Calculated properties

With PBE, we obtain for MgCdS2 (magnesium cadmium sulfide) in P3m1, No. 156 (+0.5% uniaxial strain along [1-100]) a unit-cell parameter a of 4.136 angstrom, a c lattice constant of 6.665 angstrom, a density of 3.390 g/cm3, an average nearest-neighbor distance ⟨d_NN⟩ of 2.494 angstrom, a distance from cadmium to the closest atom in its first coordination shell of 2.550 angstrom and a longest Cd bond length in the first coordination shell of 2.569 angstrom.
With r2SCAN+rVV10, we obtain for WMo3Te8 in Imm2 (at 1.5 GPa) a unit-cell parameter a of 3.522 angstrom, a b of 27.75 angstrom, a c lattice constant of 6.102 angstrom, a density of 8.309 g/cm3, an average nearest-neighbor distance ⟨d_NN⟩ of 2.716 angstrom and a distance from tungsten to the closest atom in its first coordination shell of 2.716 angstrom.
Measurements on CaV2O6 (C2/m) find a = 10.049, b = 3.671, c = 7.033 Å (powder XRD, on the paper's own axes). With PBE, we obtain for CaV2O6 (calcium vanadium oxide) in C2/m, No. 12 a unit-cell parameter a of 10.81 angstrom, a b of 3.657 angstrom, a c lattice constant of 7.260 angstrom, a density of 2.803 g/cm3, an average nearest-neighbor distance ⟨d_NN⟩ of 1.791 angstrom and a lattice parameter β (conventional cell) of 100.7 deg.
With PBE, we obtain for LaMnAs in Amm2 a unit-cell parameter a of 4.211 angstrom, a b of 4.299 angstrom and a c lattice constant of 7.522 angstrom.